Calculated properties

magnesium cobalt manganese oxide (MgCo₂Mn₂O₈) (space group Imm2)
functional: r²SCAN+U
shear modulus of elasticity: 73.6 GPa
tensile modulus: 191 GPa
ν: 0.30
density ρ: 4.77 g/cm3
bulk modulus (K): 160 GPa
universal anisotropic index: 0.32

intermetallic YRh₃Al₂ (space group P6/mmm)
functional: r2SCAN meta-GGA
shear modulus of elasticity: 80.7 GPa
tensile modulus: 207 GPa
ν: 0.28
density ρ: 7.48 g/cm3
bulk modulus (K): 156 GPa
universal anisotropic index: 0.08

Ba₈SrB₆N₁₂ (space group Pm3̄m)
functional: r2SCAN meta-GGA
shear modulus of elasticity: 28.8 GPa
tensile modulus: 75.6 GPa
ν: 0.31
density ρ: 4.65 g/cm3
bulk modulus (K): 67.8 GPa
universal anisotropic index: 0.54

NbP2S6 (space group P1)
functional: r²SCAN+rVV10
shear modulus of elasticity: 16.1 GPa
tensile modulus: 39.4 GPa
ν: 0.22
density ρ: 2.88 g/cm3
bulk modulus (K): 20.3 GPa
universal anisotropic index: 2.4

MnH₂CPO₆ (space group C2/m)
functional: r²SCAN+U
shear modulus of elasticity: 17.2 GPa
tensile modulus: 47.0 GPa
ν: 0.37
density ρ: 2.81 g/cm3
bulk modulus (K): 56.0 GPa
universal anisotropic index: 7.5

intermetallic Ca₂IrPdAl₄ (space group Amm2)
functional: r2SCAN meta-GGA
shear modulus of elasticity: 40.9 GPa
tensile modulus: 100 GPa
ν: 0.23
density ρ: 5.04 g/cm3
bulk modulus (K): 56.7 GPa
universal anisotropic index: 0.74

tantalum manganese silicide (Ta₂Mn₃Si) (space group P6₃/mmc)
functional: r2SCAN meta-GGA
shear modulus of elasticity: 133 GPa
tensile modulus: 327 GPa
ν: 0.23
density ρ: 11.4 g/cm3
bulk modulus (K): 202 GPa
universal anisotropic index: 0.06

Mg3Ni2Zn (space group Fd-3m)
functional: r2SCAN meta-GGA
shear modulus of elasticity: 40.8 GPa
tensile modulus: 105 GPa
ν: 0.29
density ρ: 4.58 g/cm3
bulk modulus (K): 81.8 GPa
universal anisotropic index: 0.08

MgCoGe₂O₆ (space group P1̄)
functional: r²SCAN+U
shear modulus of elasticity: 66.1 GPa
tensile modulus: 170 GPa
ν: 0.29
density ρ: 4.91 g/cm3
bulk modulus (K): 129 GPa
universal anisotropic index: 0.42

tin dioxide (space group Pbcn)
functional: r2SCAN meta-GGA
shear modulus of elasticity: 96.3 GPa
tensile modulus: 248 GPa
ν: 0.29
density ρ: 6.95 g/cm3
bulk modulus (K): 194 GPa
universal anisotropic index: 0.63
experimental value: SnO2 (P42/mnm): shear modulus 101.7 GPa, Young's modulus 263 GPa (298 K), Poisson's ratio 0.29 (single crystal, Voigt-Reuss-Hill average of ultrasonic elastic constants); SnO2 (cassiterite (rutile structure), P42/mnm): bulk modulus 212.3 GPa (298 K, adiabatic); SnO2 (tetragonal, P42/mnm): density 7 g/cm³

C₁₂H₈Eu₂N₄O₁₄ (space group C2/c)
functional: r²SCAN+rVV10
shear modulus of elasticity: 15.2 GPa
tensile modulus: 38.7 GPa
ν: 0.27
density ρ: 2.74 g/cm3
bulk modulus (K): 25.3 GPa
universal anisotropic index: 3.7

lanthanum cobalt iridium silicide (La₂CoIr₃Si₄) (space group P4̄m2)
functional: r2SCAN meta-GGA
shear modulus of elasticity: 91.4 GPa
tensile modulus: 225 GPa
ν: 0.23
density ρ: 9.79 g/cm3
bulk modulus (K): 138 GPa
universal anisotropic index: 0.35

HfZrTiNi₂Pd₂As₄ (space group Pm)
functional: r2SCAN meta-GGA
shear modulus of elasticity: 63.3 GPa
tensile modulus: 165 GPa
ν: 0.31
density ρ: 8.70 g/cm3
bulk modulus (K): 142 GPa
universal anisotropic index: 0.18

intermetallic MgAu₄Al₃ (space group I4/mmm)
functional: r2SCAN meta-GGA
shear modulus of elasticity: 20.4 GPa
tensile modulus: 58.1 GPa
ν: 0.42
density ρ: 11.3 g/cm3
bulk modulus (K): 125 GPa
universal anisotropic index: 3.6

La3IrIn5 (space group P-62m)
functional: r2SCAN meta-GGA
shear modulus of elasticity: 38.2 GPa
tensile modulus: 95.7 GPa
ν: 0.25
density ρ: 8.14 g/cm3
bulk modulus (K): 64.7 GPa
universal anisotropic index: 0.26

CaNiP₂O₇ (space group P1̄)
functional: r²SCAN+U
shear modulus of elasticity: 48.4 GPa
tensile modulus: 122 GPa
ν: 0.26
density ρ: 3.64 g/cm3
bulk modulus (K): 80.5 GPa
universal anisotropic index: 1.3